DFT results

Experiment gives CaMoO4 (I41/a) a highest zone-centre phonon of 877 cm⁻¹ (Raman spectroscopy). With r²SCAN, we obtain for scheelite-type CaMoO4 in I41/a (remark: without LO-TO splitting) an ω_max(Γ) of 895 cm-1.
With r²SCAN, we obtain for La2MgScNi4Ga4 in C2/m a density of states within about 0.4 eV of the Fermi energy of 0.721 states/eV per atom, a Voigt–Reuss–Hill shear modulus of 27.17 GPa, an aggregate Young's modulus Y (VRH) of 74.11 GPa, a Γ-point frequency of the computational cell's topmost phonon branch of 280.9 cm-1, an enthalpy of mixing ΔH_mix from the P-3m1 end members LaScNi2Ga2 and LaMgNi2Ga2 of 12.21 meV per atom and a VRH Poisson's ratio of 0.364.
With r²SCAN, we obtain for BaCa2Br6 in P-31m, #162 a cell volume per atom of 37.0 A^3/atom.
Calculations on CuBC4N4 (copper(I) tetracyanoborate) in P-43m, #215 ((111) in-plane biaxial strain of -2.4%) with r²SCAN yield a cell volume per atom of 15.4 A^3/atom.
Calculations on Ag2VPO6 in C2/m, #12 (pressurized to 4 GPa) with PBEsol (remark: without LO-TO splitting) yield an ω_max(Γ) of 1050 cm-1.
With HSEsol, we obtain for Mn2AlGe in I4mm, #107 (ε_[110] = +2%, uniaxial) a theoretical electronic band gap of 0.00 eV.
Calculations on Y2C3N6 in C2/m, #12 with PBEsol yield a cell volume per atom of 12.5 A^3/atom.
With MACE-MPA-0 (machine-learned potential), we obtain for YNb2Al4 in I4/mmm a formation energy per atom of -0.44 eV/atom.
With optB88-vdW, we obtain for Hf3S2Se2Te2 in P3m1, #156 a theoretical electronic band gap of 0.00 eV.
With r2SCAN+rVV10, we obtain for NiHgF6 in R-3 a formation energy per atom of -1.73 eV/atom.
Calculations on Ta3Ru in Immm, #71 with HSE06 yield a theoretical electronic band gap of 0.00 eV.
Calculations on CaBi2O4 in C2/m, #12 with HISS yield a theoretical electronic band gap of 3.34 eV.
With PBEsol, we obtain for NaGaTe2 in P-4m2, #115 a lowest zone-center optical phonon frequency (negative if imaginary) of 34.11 cm-1.
With r²SCAN, we obtain for ordered Ga0.25Sc0.25Al0.5N in Cm, #8 a lowest zone-center optical phonon frequency (negative if imaginary) of 169.6 cm-1, a ⟨ε_∞⟩ of 6.475 and an orientationally averaged refractive index in the long-wavelength limit of 2.545.
Calculations on CaNb2O6 (calcium metaniobate) in C2/m, #12 ((001) in-plane biaxial strain of -0.5%) with r²SCAN yield a maximum distance from O to its first-shell neighbors of 2.231 angstrom and a lattice strain perpendicular to the (001) planes of 0.504 %.
With r2SCANh, we obtain for HfZr2PbO8 in I-42m (at 2.5 GPa) a theoretical electronic band gap of 3.46 eV.
With r²SCAN, we obtain for Ca2CN2Cl2 in C2/m, #12 an electron band mass of 1.35 m_0.
With HISS+SOC, we obtain for NiCuTe in F-43m, #216 ((001) in-plane biaxial strain of -3%) a density of states within about 0.2 eV of the Fermi energy of 0.351 states/eV per atom, a mean Fermi velocity ⟨v_F⟩ of 8.107 10⁵ m/s, an energy relative to the unstrained structure of 7.051 meV per atom and a mean in-plane stress σ_∥ (positive = tensile) of -2.380 GPa.
With r2SCAN+rVV10, we obtain for Rb4IrO4 in C2/m, #12 a formation energy per atom of -1.38 eV/atom.
With PBEsol, we obtain for RbH2I in Pmmn, #59 a m_h* (harmonic average over directions) of 1.302 m_0.
Calculations on Li2Ga in Cmcm, #63 with PET-MAD-S 1.6 (machine-learned potential) (remark: without LO-TO splitting) yield an ω_max(Γ) of 413 cm-1.
With MS-B86bl, we obtain for NbW3 in Immm, #71 (pressurized to 8 GPa) a cell volume per atom of 15.8 A^3/atom.
With rev-vdW-DF2, we obtain for Cs2ZrBr5I in I4mm, #107 ((100) in-plane biaxial strain of +1.6%) an energy relative to the unstrained structure of 1.576 meV per atom and a mean in-plane stress σ_∥ (positive = tensile) of 0.414 GPa.
With HSEsol, we obtain for Mg2Bi2O7 in C2/m, #12 (lattice parameters set to Mg2V2O7 values) a theoretical smallest direct gap of 2.250 eV.